TaBiO₄ (space group Pbcn, orthorhombic)
functional: r2SCAN+rVV10
average volume per atom: 14.1 Å3/atom
expt.: TaBiO4 (Pnna): volume 13.72 Å³/atom (diffraction)

Zn₃Pr₂Ge₆ (space group Cmcm, orthorhombic)
functional: r²SCAN
particle elongation (Gibbs–Wulff construction): 1.04
flatness of the Wulff construction: 1.01
dominant facet family's share of the equilibrium crystal shape (ECS) area: 29 %
Wulff-shape surface energy Σγ_hkl A_hkl/ΣA_hkl: 0.99 J m⁻²
nanoparticle formation energy (size 5 nm): -0.291 eV atom⁻¹
sphericity of the Wulff shape: 0.96

PdNb₂Te₆ (space group C2/m, monoclinic), (201̄)-oriented surface
functional: r2SCAN+rVV10
surface energy: 0.20 J m⁻²

IrSr₂O₅ (space group Pnma, orthorhombic)
functional: r²SCAN
magnetic moment: 0.00 μB per atom

hexagonal tungsten bronze-type AlF₃
functional: r²SCAN
elastic shear modulus: 67 GPa
tensile modulus: 140 GPa

GaGeSb (space group P3̄m1, trigonal), neutral Ga-site vacancy (V_Ga)
functional: r2SCAN+rVV10
vacancy-induced change in total magnetic moment: 0.00 μB

Zr₇GeO₁₆ (space group P1, triclinic)
functional: r²SCAN
magnetic moment: 0.00 μB per atom

Ti₈C₄O₃ (space group C2/m, monoclinic)
functional: r²SCAN
average volume per atom: 10.5 Å3/atom

In₂CdGeAs₄ (space group I4̄, tetragonal), (110)-oriented surface
functional: r²SCAN
surface energy: 0.59 J m⁻²

cubic Y2O3 (space group Ia-3)
functional: the study of doping limits (r2SCAN, against HSE06's band edges)
p-type pinning level E_pin − E_VBM: 0.64 eV
CBM energy minus n-type Fermi-level pinning energy: 0.02 eV
lower of the two doping limits, each measured into the gap from its band edge: 0.02 eV

MgBe2Se3 (space group Cmc21), (100) surface
functional: the study of adsorption in HSE06 (starting from r2SCAN+rVV10's structures)
HSE06-calculated oxygen adsorption energy ΔE_O: 1.12 eV
HSE06-calculated sulfur adsorption energy ΔE_S: 0.84 eV
HSE06 adsorption energy of O relative to that of S: 0.28 eV

tetragonal InTlTe₂
functional: HSE06
calculated band gap Eg: 0.94 eV
expt.: band gap 0.86 eV (indirect)

RbTlSe3 (space group Cmc21)
functional: HSE06
calculated minimum direct band gap: 1.23 eV
calculated SOC-corrected band gap: 1.19 eV

Zr3SnO8 (space group P1)
functional: r²SCAN
calculated minimum direct band gap: 4.08 eV

chalcopyrite CuGaTe2 (space group I-42d)
functional: HSE06
calculated band gap Eg: 1.37 eV
expt.: band gap 1.23 eV (chalcopyrite)

triclinic CaSi₂O₅
functional: r2SCAN+rVV10
K0: 138 GPa
expt.: CaSi2O5 (titanite structure, A2/a, C2/c): bulk modulus 178.2 GPa (isothermal, high-pressure phase, K' fixed at 4, high-pressure X-ray diffraction)

Fe₉CeSi₄ (space group I4/mcm, tetragonal), (110)-oriented surface
functional: r²SCAN
Ead (intact H₂O, r2SCAN): -0.79 eV

Pd₃Ta₂Se₈ (space group Pbam, orthorhombic)
functional: r²SCAN
average volume per atom: 23.5 Å3/atom

Ta3Ru4Cu (space group Im-3m)
functional: r²SCAN
average volume per atom: 14.9 Å3/atom

MgCoGe2 (space group Cmcm), (010) surface
functional: r²SCAN
Ead (intact NH₃, r2SCAN): -1.12 eV

Gd3Sc2Al3O12 (space group Ia-3d)
functional: HSE06
calculated band gap Eg: 5.87 eV

AgSn2P (space group R-3m)
functional: r²SCAN
magnetic moment: 0.00 μB per atom

γ′-AlCu₃, (001)-oriented surface
functional: r²SCAN
surface energy: 1.45 J m⁻²

MoGa₁₅Se₄₀ (space group P1, triclinic)
functional: r2SCAN+rVV10
formation enthalpy: -0.43 eV atom⁻¹